Q: What does r²SCAN give for Ag3RbS2 (space group C2/m)?
A: The elastic constant (C46) is 6.7 GPa.

Q: What does HSE06 give for C13H12N4O (space group P21)?
A: The calculated band gap is 4.54 eV.

Task: estimate the r²SCAN result for BaNiGa3 (space group I4mm).
Answer: states at the Fermi level 0.55 per eV per atom

Q: What does r²SCAN+rVV10 give for Al2Br7K (space group P21/c)?
A: The bulk modulus is 11 GPa.

Task: estimate the r²SCAN+rVV10 result for (CH6N3)(BF4) (space group R3m).
Answer: nearest neighbours (H–N) 1.01 Å, nearest neighbours (C–N) 1.33 Å and nearest neighbours (B–F) 1.38 Å

Q: What does r²SCAN give for CaCuGaLa (space group F-43m)?
A: The permittivity at 633 nm (ε1) is 2.5 and the permittivity at 633 nm (ε2) is 21.

Task: estimate the r²SCAN result for Ge2MgO6Sn (space group C2/c).
Answer: electron mass (at 9° from c) 0.55 m_e, electron mass (along b) 1.2 m_e and electron mass (at 9° from the normal to the bc plane) 3.3 m_e

Task: estimate the r²SCAN result for LaP2 (space group P21/c).
Answer: volume 23.0 Å³ per atom
In experiments on LaP2 (Cc), the volume is 22.77 Å³/atom (diffraction).

Task: estimate the r²SCAN+rVV10 result for C12H8Cl3NO2S (space group P-1).
Answer: field gradient Vzz (N) -9.44 ×10²¹ V/m², field gradient's asymmetry (N) 0.37, quadrupole coupling size (N) 4.67 MHz, highest NQR line (N) 3.93 MHz, field gradient Vzz (S) 5.07 ×10²¹ V/m² and field gradient's asymmetry (S) 0.23

Task: estimate the r²SCAN result for Ir4Sn13Sr3 (space group Pm-3n).
Answer: states at Fermi level with spin-orbit coupling 0.49 per eV per atom

Task: estimate the r²SCAN result for MgRu6Sc5 (space group Immm).
Answer: interband ε2 (0.5 eV) 123, interband ε2 (0.75 eV) 42, interband ε2 (1 eV) 17, interband ε2 (1.25 eV) 9.9, interband ε2 (1.5 eV) 7.1 and interband ε2 (2 eV) 5.1

Task: estimate the r²SCAN+rVV10 result for BaGeSb (space group P-6m2).
Answer: quadrupole coupling size (Ge) 58.2 MHz, highest NQR line (Ge) 9.70 MHz, field gradient Vzz (Sb) -23.4 ×10²¹ V/m², field gradient's asymmetry (Sb) 0.00, quadrupole coupling size (Sb) 307 MHz and highest NQR line (Sb) 92.1 MHz